At the LAK level, MnFePd$_3$Ni$_3$ in Pmm2 shows a magnetic moment per atom of 1.3 μ_B/atom.
At the PET-MAD-S 1.6 (machine-learned potential) level, ordered CdSe$_{0.5}$Te$_{0.5}$ in R-3m (biaxially strained by -1.2% in the (0001) plane) shows an average volume per atom of 25 Å^3/atom.
According to PBEsol, ordered Sc$_{0.5}$In$_{0.5}$N in R-3m ((0001)-plane biaxial strain: -2.4%, cell clamped out of plane) has a lowest zone-center optical phonon frequency (negative if imaginary) of 148.8 cm⁻¹ and a mean clamped-ion dielectric constant of 8.810.
According to PET-OMat-S (machine-learned potential), NdFeAuSi$_3$ in P-6m2 has a formation energy from the elements of -0.3 eV/atom.
According to MACE-MPA-0 (machine-learned potential), In$_2$CuO$_4$ in I4/mmm has an average volume per atom of 12 Å^3/atom. In experiments on it, the volume is 13.51 Å³/atom (diffraction).
At the PBE level, a two-dimensional (2D) nanosheet of NbMoO$_4$ (both in-plane lattice constants changed by +2.4%) shows a WF of 7.7 eV.
At the PBE level, CoNiGe$_2$ in Pmc2$_1$ shows a cell length a of 3.417 Å, a length of lattice vector b of 5.950 Å, a unit cell dimension c of 5.312 Å, a density of 8.085 g cm⁻³, a mean nearest-neighbor separation of 2.344 Å and a minimum first-shell distance around Co of 2.338 Å.
According to GFN1-xTB (tight binding), a 2D sheet of NbMo2ReS8 (in-plane ε_xx = ε_yy = +1%) has a m$_e$* of 0.77 m_e.
According to PBE, hexagonal close-packed Ta has an average volume per atom of 19 Å^3/atom. In experiments on Ta (P-421m), the volume is 18.34 Å³/atom (diffraction).
At the PET-OMAD-S (machine-learned potential) level, TiMoN in I-4m2 shows an average volume per atom of 12 Å^3/atom.
At the r2SCAN level, ordered Sc$_{0.5}$Al$_{0.5}$N in I4$_1$/amd (remark: doubtful: it includes the strain energy of another functional's geometry) shows a total-energy difference E − E_R-3m of 46.72 meV per atom.
At the PBE level, AgCaLaTeO$_6$ in F-43m shows an average volume per atom of 14 Å^3/atom.